First-principles data

Q: What does DFT-PBE give for Ir3 La1 Si2 in P6/mmm ((0001) biaxial strain, ε = -1%) (remark: doubtful)?
A: The density of states within about 0.2 eV of the Fermi energy is 0.335 states/eV per atom.

Task: estimate the HSE06@PBE result for Pb2MoO5 in C2/m (+2% uniaxial strain along [100]).
Answer: calculated energy gap 3.9 eV
As measured, unstrained Pb2MoO5 (C2/m) has a band gap of 4.25 eV (single crystal, optical absorption edge).

Task: estimate the DFT-PBEsol result for Al1 N2 Sc1 in R3m.
Answer: lowest optical phonon frequency at Γ (imaginary shown as negative) 161.8 cm-1, mean electronic dielectric constant ε<sub>∞</sub> 6.007, direction-averaged n(0) 2.451 and birefringence (n<sub>e</sub> − n<sub>o</sub>) -0.055

Q: What does DFT-PBEsol give for Ga1 O3 Sc1 in C2/m (uniaxial [100] strain of -3%, laterally clamped)?
A: The average nearest-neighbor distance is 1.878 Å, the minimum first-shell distance around O is 1.826 Å and the longest O bond length in the first coordination shell is 2.053 Å.

Q: What does rev-vdW-DF2 give for Be1 Pb1 S1 Te1 in R3m (remark: doubtful)?
A: The density of states within about 0.2 eV of the Fermi energy is 0.260 states/eV per atom.

Q: What does DFT-PBEsol give for Ba1 Bi1 Fe1 O6 Sr1 in F-43m ((001) biaxial strain, ε = +3.6%) (remark: not the ground state)?
A: The highest spin magnetic moment among all atomic sites is 2.550 μ_B and the mean biaxial stress (tension positive) is 8.558 GPa.

Task: estimate the PBE+rVV10L result for Mo2 S2 Se1 Te1 in P3m1.
Answer: hole conductivity effective mass (directional harmonic mean) 1.139 mₑ

Task: estimate the revPBE result for Ca1 Cd1 Sn1 in P-62m.
Answer: density of states within about 0.2 eV of the Fermi energy 0.118 states/eV per atom